DFT results

| Formula | Symmetry | Case | Method | Remark | Result | lab value |
|---|---|---|---|---|---|---|
| orthorhombic O6Si2Ti | C222, No. 21 | - | PBEsol | - | unit-cell edge length a 5.155 Å; b 9.433 Å; lattice parameter c 5.827 Å; ρ_calc 2.344 g/cm^3; mean nearest-neighbour distance 1.643 Å; mean Si–neighbor distance (4 nearest neighbors) 1.623 Å | - |
| orthorhombic manganese arsenide (MnAs) | Pnma, No. 62 | (100) facet, 10.8 Å film | PBEsol | - | calculated VBM–CBM gap 0.00 eV | bulk MnAs (P63/mmc): band gap 0 eV (metallic, no gap) |
| NaCl-type BrNa | - | - | PET-MAD-S 1.6+D3(BJ) (machine-learned potential) | - | volume 25.5 Å³/atom | volume 26.64 Å³/atom (diffraction) |
| Zr4CN3 | Pm-3m | - | PBEsol | - | mixing energy relative to ZrN and ZrC in the Fm-3m structure -26.98 meV/atom | - |
| trigonal gallium aluminum phosphide (GaAlP2) | P3m1, No. 156 | (11-20) facet, 3.8 Å film | HSE06@PBE | - | conduction band minimum below the vacuum level 3.48 eV | - |
| In2SeS | P-3m1 | - | rSCAN | - | calculated VBM–CBM gap 0.98 eV | - |
| bridgmanite (MgO3Si) | Pnma, No. 62 | (001) facet, 4.7 Å film | LDA | - | ionization energy 6.32 eV | - |
| rutile O2V | P42/mnm, No. 136 | neutral Va_V, 24-atom cell, O-rich | r2SCAN | doubtful: it includes the strain energy of another functional's geometry | formation energy -2.76 eV | - |
| hcp Sr | P63/mmc | (10-10) surface, 3.6 Å film | r2SCAN | - | electronic DOS in a window of about ±0.2 eV centered on the Fermi energy 1.540 states/eV per atom | - |
| SrZnPF | P4/nmm | - | PBEsol | - | calculated widest gap in the density of states around E_F 0.797 eV; calculated HOMO-LUMO energy gap ΔE_HL 0.797 eV | - |
| pyrite CoS2(001) surface | - | 8.1 Å film | PBEsol | - | electron work function 4.87 eV | - |
| Hf3SSe2Te3 | - | neutral Se_Te (site 3 of 3) in a sheet, 27-atom cell | PBE | doubtful | electronic DOS in a window of about ±0.4 eV centered on the Fermi energy 0.162 states/eV per atom | - |
| tetragonal magnesium copper arsenide (MgCuAs) | P4/nmm, No. 129 | (001) facet, 12.6 Å film | RPBE | - | calculated VBM–CBM gap 0.00 eV | - |
| TiTaNbC3 | P3m1 | neutral Nb vacancy, 24-atom cell, from the pure elements | PBEsol | - | formation energy 5.93 eV | - |
| rhombohedral osmium silver sulfide (OsAgS3) | R3c, No. 161 | Ir_Os, 1 in 6 | PET-OMAD-S (machine-learned potential) | - | substitutional energy -0.37 eV | - |
| trigonal lithium barium gallium fluoride (LiBaGaF6) | P312, No. 149 | neutral Va_F, 27-atom cell | PBE | - | mean radial shift ⟨Δr⟩ of the defect's first neighbours (negative if inward) 0.096 Å; maximum host-atom displacement 0.323 Å | - |
| CaAl2Si2-type As2BaCd2(10-11) surface | - | 10.4 Å film | SevenNet-l3i5+D3(BJ) (machine-learned potential) | - | surface energy γ 0.80 J/m² | - |
| zinc-blende CdSe(110) surface | F-43m, No. 216 | 4.3 Å film | LDA | - | calculated direct gap E_g,dir 1.761 eV | bulk CdSe (sphalerite, F-43m): band gap 1.7 eV (300 K, direct) |
| α-cristobalite GeO2 | P41212 | - | r2SCAN | - | calculated widest gap in the density of states around E_F 4.070 eV; calculated HOMO-LUMO energy gap ΔE_HL 4.070 eV | GeO2 (rutile, P42/mnm): optical gap 5.35 eV (direct-allowed transition) |
| tetragonal scandium indium nitride (Sc3InN4) | P4/mmm, No. 123 | (110) facet, 11.3 Å film | PBEsol | - | ionization energy 3.98 eV | - |
| orthorhombic intermetallic TiMo | Cmmm, No. 65 | - | PBE | - | unit-cell edge length a 3.174 Å; b 4.667 Å; lattice parameter c 4.305 Å; ρ_calc 7.489 g/cm^3; mean nearest-neighbour distance 2.674 Å; separation of the closest pair of atoms 2.674 Å | - |
| orthorhombic thorium cerium oxide (Th2CeO6) | Immm, No. 71 | - | PBEsol | - | volume 13.9 Å³/atom | - |
| rhombohedral Ca4Ge3Si5 | R3m, No. 160 | - | PET-OMat-S (machine-learned potential) | - | E_form -0.41 eV per atom | - |
| MgCu2TiO4 | C2/m | - | PBE | - | lowest zone-center optical phonon frequency (negative if imaginary) 67.76 cm-1 | - |